Calculated properties

Calculations on cubic La$_3$YO$_6$ in Ia-3 with HSE06 hybrid DFT yield a calculated energy band gap of 4.55 eV.

With HSE06 hybrid DFT, we obtain for Bi2GeO5 in Cmc21 a calculated energy band gap of 3.87 eV. In experiments on Bi2GeO5 (orthorhombic, Cmc21), the optical gap is 3.35 eV (powder, nanostructure, from absorption edge near 370 nm, nanosheet microflowers, UV-vis diffuse reflectance).

Calculations on tetragonal ordered Sn$_{0.25}$Ge$_{0.5}$Si$_{0.25}$ in I-42d with HSE06 hybrid DFT yield a calculated energy band gap of 0.95 eV.

With HSE06 hybrid DFT, we obtain for sodalite-type Sr$_4$Al$_6$O$_{12}$S a calculated energy band gap of 4.49 eV.

Calculations on cubic InTaO$_3$ in Fd-3m with HSE06 hybrid DFT yield a calculated energy band gap of 0.00 eV.

With r²SCAN+rVV10, we obtain for Sr3MgCdSb2Te2 in P2/m a calculated energy band gap of 1.15 eV.

With HSEsol, we obtain for monoclinic Ba$_{16}$CuAl$_6$TaSb$_8$S$_{40}$ in Cm a calculated energy band gap of 1.65 eV.

With HSE06 hybrid DFT, we obtain for KBiO3 in R-3c a calculated energy band gap of 2.79 eV. In the lab, KBiO3 (phase not stated) shows a band gap of 2.04 eV.

Calculations on scheelite-type ZrSiO$_4$ with HSE06 hybrid DFT yield a calculated energy band gap of 5.98 eV. In experiments on ZrSiO4 (I41/amd), the band gap is 7.1 eV (estimate from synchrotron-excited luminescence spectra).

Calculations on monoclinic Ca$_2$DyNbO$_6$ in Pc with HSE06 hybrid DFT (remark: 4f levels left out) yield a calculated energy band gap of 5.40 eV.

Calculations on monoclinic ordered CsTe$_{0.75}$Se$_{0.25}$ in P2/m with G0W0 with spin-orbit coupling yield a calculated energy band gap of 2.54 eV.

Calculations on rhombohedral Ta$_2$W$_2$O$_{11}$ in R-3m with r²SCAN+D4 yield a calculated energy band gap of 3.34 eV.

Calculations on monoclinic Hf$_2$SnO$_5$ in P2$_1$/c with HSE06 hybrid DFT yield a calculated energy band gap of 3.28 eV.

Calculations on trigonal Cs$_2$Ga$_2$O(BO$_3$)$_2$ in P321 with r2SCAN meta-GGA yield a calculated energy band gap of 4.42 eV.

Calculations on olivine-type Ca$_2$SiSe$_4$ with DD-r²SCANH with spin-orbit coupling yield a calculated energy band gap of 4.16 eV.

Calculations on AlSi23C23N in Cm with HSE06 hybrid DFT yield a calculated energy band gap of 2.65 eV.